First-principles data

Q: What does r2SCAN meta-GGA give for monoclinic Mg3(BO3)(OH)2F (#6)?
A: The distance to the convex hull is 0.0 meV atom⁻¹, the E_coh per atom is 5.18 eV atom⁻¹ and the ρ is 2.84 g cm⁻³.

Task: estimate the r²SCAN+U result for PbFe(BO3)2 (R-3).
Answer: boron 2p occupation number per atom 1.0, band center ε_2p − EF of occupied B states -5.49 eV, oxygen 2p occupation number per atom 5.0 and band center ε_2p − EF of occupied O states -3.97 eV

Q: What does r²SCAN+rVV10 give for orthorhombic Y3GeTe2 (#71)?
A: The average partial charge on yttrium by Bader partitioning is 1.70 e, the average partial charge on germanium by Bader partitioning is -2.17 e and the average partial charge on tellurium by Bader partitioning is -1.47 e.

Task: estimate the r2SCAN meta-GGA result for tetragonal Zr-Mo-Al compound Zr2MoAl (#123).
Answer: spectral position of the reflectivity minimum 530 nm and dip reflectance 52 %

Task: estimate the r2SCAN meta-GGA result for trigonal zinc manganese selenide ZnMnSe2 (#156).
Answer: distance to the convex hull 15 meV atom⁻¹, E_coh per atom 3.32 eV atom⁻¹ and ρ 4.83 g cm⁻³
When Zn0.5Mn0.5Se (alloy, wurtzite, P63mc) is measured, the density is 4.7869 g/cm³ (X-ray density, X-ray diffraction).

Task: estimate the r²SCAN+rVV10 result for monoclinic aluminum tin selenide Al4SnSe7 (#7).
Answer: calculated lowest direct bandgap including spin-orbit interaction 2.89 eV

Task: estimate the HSE06 hybrid DFT result for CuC10N2H6Br6 (P-1).
Answer: calculated energy gap 2.78 eV

Q: What does r2SCAN meta-GGA give for trigonal Ti2N2S (#164)?
A: The C11 is 297 GPa, the C12 is 143 GPa, the C13 is 113 GPa, the C33 is 299 GPa, the C44 is 106 GPa and the C14 is 30.8 GPa.

Q: What does r2SCAN meta-GGA give for tetragonal scandium silver nitride Sc3AgN (#127)?
A: The saturation magnetization is 0.14 T and the Fermi-level spin polarization is -62 %.

Q: What does r2SCAN meta-GGA give for monoclinic KPb(CO3)2 (#15)?
A: The EFG Vzz (C) is 2.87 ×10²¹ V/m² and the EFG asymmetry (C) is 0.21.

Task: estimate the r²SCAN+rVV10 result for Tl6O2Se (P31m).
Answer: EFG Vzz (O) -1.36 ×10²¹ V/m², EFG asymmetry (O) 0.00, O quadrupolar coupling constant CQ (absolute value) 0.839 MHz, frequency of the uppermost O NQR line 0.252 MHz, EFG Vzz (Se) -5.53 ×10²¹ V/m² and EFG asymmetry (Se) 0.00

Task: estimate the r2SCAN meta-GGA result for NbVNiRh (Pmmm).
Answer: magnetic moment per atom 0.00 μ_B/atom

Q: What does r2SCAN meta-GGA give for monoclinic Sr2InSbO6 (#14)?
A: The C44 is 86.7 GPa, the C55 is 79.6 GPa, the C66 is 71.8 GPa, the C15 is -2.0 GPa, the C25 is 2.4 GPa and the C35 is -2.2 GPa.

Task: estimate the r2SCAN meta-GGA result for orthorhombic PbSbO2I (#63).
Answer: average electron effective mass 0.36 m_e

Q: What does r2SCAN meta-GGA give for K2Li3F5 (Amm2)?
A: The electron DOS effective mass is 0.74 m_e, the effective density of states in the conduction band at 300 K is 1.6e+19 per cm³, the spacing of the two lowest CBs is 1.32 eV, the effective hole mass is 9.2 m_e, the hole density-of-states effective mass is 15 m_e and the VB effective density of states at 300 K is 1.5e+21 per cm³.

Q: What does r2SCAN meta-GGA give for HfTi2Ni4As4 (Pm)?
A: The calculated band gap including spin-orbit coupling is 0.00 eV.

Q: What does HSE06 hybrid DFT give for TaVFe2Sb2 (Pm)?
A: The calculated energy gap is 0.32 eV.

Q: What does r2SCAN meta-GGA give for YScCo2Al (Imm2)?
A: The mean atomic volume is 17.4 A^3/atom.

Q: What does r2SCAN meta-GGA give for half-Heusler HfIrSb (#216)?
A: The electron DOS effective mass is 0.24 m_e, the effective density of states in the conduction band at 300 K is 2.9e+18 per cm³, the spacing of the two lowest CBs is 1.65 eV, the effective hole mass is 0.50 m_e, the hole density-of-states effective mass is 2.0 m_e and the VB effective density of states at 300 K is 6.8e+19 per cm³.

Q: What does r²SCAN+rVV10 give for orthorhombic NH4CaBr3 (#62)?
A: The calculated energy gap is 4.89 eV.

Q: What does GW (G0W0 from r²SCAN) give for Ni2SiO4 (Fd-3m)?
A: The calculated minimum direct energy gap is 5.24 eV, the calculated band gap including spin-orbit coupling is 5.24 eV, the VBM quasiparticle weight Z is 0.74 and the spectral weight of the quasiparticle peak at the CBM is 0.69.

Task: estimate the r²SCAN+rVV10 result for orthorhombic barium manganese selenide Ba2MnSe3 (#63).
Answer: average electron effective mass 0.58 m_e

Q: What does r2SCAN meta-GGA give for hexagonal lanthanum copper phosphide LaCuP (#194)?
A: The shear modulus is 67.6 GPa, the Young's modulus is 166 GPa, the ν is 0.23, the ρ is 6.45 g cm⁻³, the bulk modulus is 102 GPa and the universal anisotropic index is 0.04.

Q: What does r²SCAN+rVV10 give for tetragonal LaAsTe (#129)?
A: The mean atomic volume is 28.2 A^3/atom.
Experimentally, LaAsTe (Pnma) has a volume of 28.05 Å³/atom (153 K, diffraction).

Task: estimate the r2SCAN meta-GGA result for monoclinic Mg-Pd-Ag compound Mg6PdAg5 (#10).
Answer: ⟨V_Bader⟩(Mg) 6.1 Å^3, ⟨V_Bader⟩(Pd) 30.4 Å^3 and ⟨V_Bader⟩(Ag) 28.9 Å^3

Task: estimate the r2SCAN meta-GGA result for monoclinic sodium cadmium platinum oxide Na3Cd2PtO6 (#12).
Answer: cadmium 4d occupation number per atom 9.9, band center ε_4d − EF of occupied Cd states -6.86 eV, platinum 5d occupation number per atom 7.4, band center ε_5d − EF of occupied Pt states -3.99 eV, oxygen 2p occupation number per atom 5.1 and band center ε_2p − EF of occupied O states -2.56 eV

Task: estimate the r²SCAN+U+rVV10 result for monoclinic calcium manganese tin chloride Ca2MnSnCl8 (#10).
Answer: distance to the convex hull 36 meV atom⁻¹, ρ 2.79 g cm⁻³ and spin-orbit-corrected formation energy per atom -2.023 eV atom⁻¹

Q: What does r²SCAN+rVV10 give for orthorhombic manganese chromium telluride Mn2CrTe4 (#74)?
A: The DOS at EF with SOC is 0.35 per eV per atom.

Q: What does r2SCAN meta-GGA give for SrPd4GaSn2 (R-3m)?
A: The DOS at EF with SOC is 0.42 per eV per atom.

Q: What does r2SCAN meta-GGA give for tetragonal Y-Hf-Pt compound YHfPt (#129)?
A: The ⟨V_Bader⟩(Y) is 18.4 Å^3, the ⟨V_Bader⟩(Hf) is 15.4 Å^3 and the ⟨V_Bader⟩(Pt) is 37.6 Å^3.

Task: estimate the r2SCAN meta-GGA result for ZrPd14Au (P4/mmm).
Answer: average partial charge on zirconium by Bader partitioning 1.83 e, average partial charge on palladium by Bader partitioning -0.12 e and average partial charge on gold by Bader partitioning -0.16 e

Q: What does r2SCAN meta-GGA give for Ca2Ru7O18 (P-1)?
A: The C45 is 3.1 GPa, the C46 is -1.7 GPa and the C56 is 17.4 GPa.